{"formula": "LiLuTe₂", "sg": "P3̄m1", "xc": "r2SCAN+rVV10", "cell volume per atom [Å^3/atom]": 27.2}
{"formula": "Cs₂AgBiCl₆ double perovskite", "sg": "Fm3̄m", "xc": "r2SCAN", "cell volume per atom [Å^3/atom]": 31.6, "observed": "volume = 31.43 Å³/atom (293 K, diffraction)"}
{"formula": "SrAu₂Ga₂", "sg": "P4/nmm", "xc": "r2SCAN", "modulus of elasticity in shear [GPa]": 24, "Young's modulus of elasticity [GPa]": 65}
{"formula": "Sm₂CoCrO₆", "sg": "P2₁/c", "xc": "r2SCAN", "remark": "4f moments left out", "maximum magnetic moment on an individual atom [μ_B]": 2.34, "saturation magnetic polarisation J_s [T]": 0.32, "energy change from FM to the most stable non-FM ordering [meV per magnetic atom]": 29}
{"formula": "NaCuV₂O₆", "sg": "R3", "xc": "r2SCAN", "ρ [g cm⁻³]": 4.58, "decomposition energy (negative if stable) [meV per atom]": 80, "energy of cohesion [eV/atom]": 5.27}
{"formula": "SnBr2", "sg": "Pnma", "case": "anion: Br", "xc": "r2SCAN+rVV10", "energy change on hydrolysis to give HBr [eV per H₂O]": 0.60}
{"formula": "BaFeO2", "sg": "C2/c", "xc": "r2SCAN+U", "cell volume per atom [Å^3/atom]": 16.6}
{"formula": "Cu₂AlCrO₄", "sg": "P3̄m1", "xc": "r2SCAN+U", "maximum magnetic moment on an individual atom [μ_B]": 2.40, "saturation magnetic polarisation J_s [T]": 0.00, "energy change from FM to the most stable non-FM ordering [meV per magnetic atom]": -32}
{"formula": "LaNiZn₄", "sg": "P6̄m2", "xc": "r2SCAN", "cell volume per atom [Å^3/atom]": 16.9}
{"formula": "Li₂Mn₃Te₄", "sg": "I4̄2m", "xc": "HSE06", "net spin moment [μ_B/atom]": 0.56}
{"formula": "CaAl2Si2O8", "sg": "P21", "xc": "DD-r2SCANH", "E_g^dir − E_g (DD-r2SCANH) [eV]": 0.03}
{"formula": "HfTiB4", "sg": "P6/mmm", "xc": "PBEsol, at 300 K with vibrations", "V(300 K) from PBEsol including phonons [Å^3/atom]": 9.15}